zircon-type O4PY, +2.25% shear strain between [100] and [001]; r²SCAN; E(ε) − E(0): 1.457 meV atom⁻¹; stress in shear: 1.733 GPa
ordered Ta0.5Nb0.5N (#44); PBEsol; a-axis length: 2.886 Å; b-axis lattice constant: 2.886 Å; lattice constant c: 10.21 Å; calculated density: 11.79 g/cc; mean nearest-neighbour distance: 2.205 Å; minimum first-shell coordination distance d_min of Nb: 2.209 Å
Li2NO2P (#36), +1% biaxial strain in the (010) plane; revPBE+D3(BJ) (remark: doubtful); directionally averaged hole effective mass (harmonic mean): 5.210 mₑ
Ge2NiPd (#11), -1.5% biaxial strain in the (010) plane; CHGNet 0.3.0 (machine-learned potential); atomic volume: 15.2 Å3/atom
zinc-blende GaN (#216); r²SCAN (remark: doubtful: it includes the strain energy of another functional's geometry); relative energy vs. the wurtzite polymorph: 7.14 meV atom⁻¹
AsGaIn2Sb2 (#44); r²SCAN; frequency of the lowest Γ-point optical mode (negative values denote imaginary frequencies): 42.48 cm-1
FeGe2NiO6 (#148); MACE-MPA-0 (machine-learned potential) (remark: not the ground state); modulus of rigidity (Hill average): 45.48 GPa; VRH Young's modulus: 120.6 GPa; single-crystal elastic constant C11: 297.2 GPa; single-crystal elastic constant C12: 112.5 GPa; single-crystal elastic constant C13: 42.81 GPa; single-crystal elastic constant C33: 143.3 GPa
galena (PbS) (Fm-3m), -1.5% uniaxial strain along [001]; PBEsol (remark: without LO-TO splitting); highest-frequency Γ mode without LO–TO splitting: 101 cm-1; vs measured: unstrained PbS (Fm-3m): highest zone-centre phonon 65 cm⁻¹ (at 300 K)
wurtzite MgO; rVV10; ΔE_f: -2.85 eV/atom; vs measured: MgO (Fm-3m): formation enthalpy -601.7 kJ/mol (298 K, Kubaschewski thermochemical tables)
ZnSnSb2 (I-42d), +1.6% uniaxial strain along [001], other dimensions held; BLYP+D3 (remark: doubtful: the differences between the cells may be largely numerical noise or rounding; without LO-TO splitting); highest-frequency Γ mode without LO–TO splitting: 199 cm-1
InB3P4 (R3m); TPSS (remark: doubtful: it includes the strain energy of another functional's geometry); ΔE_f: -0.13 eV/atom
ordered Hf0.5Zr0.5Ge2SiO8 (#12); HSE06@PBE; calculated band-gap energy: 3.68 eV
C6Si5Sn (#156), -1.6% biaxial strain in the (0001) plane; HSE06@PBE; calculated band-gap energy: 1.44 eV
Ge2W (#139), -0.5% biaxial strain in the (100) plane; PBEsol; frequency of the lowest Γ-point optical mode (negative values denote imaginary frequencies): 172.0 cm-1
AsTi (#194), -1% uniaxial strain along [1-100]; r2SCAN+rVV10; density of states N(E) averaged over approximately E_F ± 0.2 eV: 0.463 states/eV per atom
InN6Sc4Y (#99); rSCAN; calculated minimum direct band gap: 0.531 eV